breithauptite (NiSb): calculated and measured properties

Melting point. Calculations give 1329 K with DFT-PBEsol. Experiment gives 1158 °C, or 1431 K and 1147 °C, or 1420 K (hexagonal).

Lattice constant a. Calculations give 3.915 Å with DFT-PBEsol, 3.926 Å with DFT-r2SCAN and 3.971 Å with DFT-PBE. Experiment gives 3.91 Å (NiAs type, composition may deviate from nominal), 3.942 Å (NiAs type (B8), 50 at.% Sb) and 3.94 Å (NiAs type).

Formation energy. Calculations give -0.275 eV/atom with OFR2, -0.32 eV/atom with DFT-PBEsol, -0.29 eV/atom with the RPA on formation and cohesion (on PBE's orbitals), -0.29 eV/atom with the RPA on formation and cohesion (on r²SCAN's orbitals), -0.3 eV/atom with the RPA on formation and cohesion (on PBEsol's orbitals), -0.273 eV/atom with r²SCAN+rVV10, -0.266 eV/atom with PW91, -0.268 eV/atom with DFT-PBE, -0.334 eV/atom with DFT (LDA), -0.278 eV/atom with MACE-MPA-0 (machine-learned potential), -0.255 eV/atom with DFT-r2SCAN, -0.261 eV/atom with PET-OMat-S (machine-learned potential) and -0.26 eV/atom with rSCAN. In the lab it is -70.61 kJ/mol, or -0.3659 eV/atom (formation enthalpy, powder, 298 K, high-temperature direct synthesis calorimetry), -66.2 kJ/mol, or -0.343 eV/atom (formation enthalpy, NiAs type, 298 K), -20 kcal/mol, or -0.434 eV/atom (formation enthalpy, 298 K) and -68 kJ/mol, or -0.35 eV/atom (formation enthalpy).